{"formula": "Te2S", "sg": "C2, monoclinic", "xc": "r2SCAN+rVV10", "calculated least direct gap [eV]": 1.03}
{"formula": "Be7Si2O11", "sg": "P21", "xc": "HSE06", "calculated least direct gap [eV]": 8.06}
{"formula": "VMoO5F", "sg": "P1, triclinic", "xc": "HSE06", "calculated least direct gap [eV]": 3.47}
{"formula": "GaO", "sg": "Pnma", "xc": "HSE06", "calculated least direct gap [eV]": 3.68}
{"formula": "SrTe", "sg": "P4/nmm, tetragonal", "measured": "SrTe (Fm-3m): smallest direct gap 3.6 eV (optical spectroscopy)", "xc": "HSE06", "calculated least direct gap [eV]": 1.76}
{"formula": "BaHgGe2O6", "sg": "P2_1/c, monoclinic", "xc": "r2SCAN", "calculated least direct gap [eV]": 2.29}
{"formula": "GaGeSi2N5", "sg": "P2_1/c, monoclinic", "xc": "r2SCAN", "calculated least direct gap [eV]": 3.39}
{"formula": "Cs8MnGa7O16(OH)4", "sg": "P1", "xc": "HSE06", "calculated least direct gap [eV]": 1.61, "calculated band gap with spin-orbit coupling [eV]": 1.58}
{"formula": "Be3WN4", "sg": "Pmc2_1, orthorhombic", "xc": "HSE06", "calculated least direct gap [eV]": 1.38}
{"formula": "NaAlO2", "sg": "Pna21", "xc": "r2SCAN", "calculated least direct gap [eV]": 4.68}
{"formula": "CaMgCoSnS4", "sg": "P21/m", "xc": "r2SCAN", "calculated least direct gap [eV]": 0.18}
{"formula": "RuIrTaSe6", "sg": "C2/m", "xc": "r2SCAN+rVV10", "calculated least direct gap [eV]": 0.37}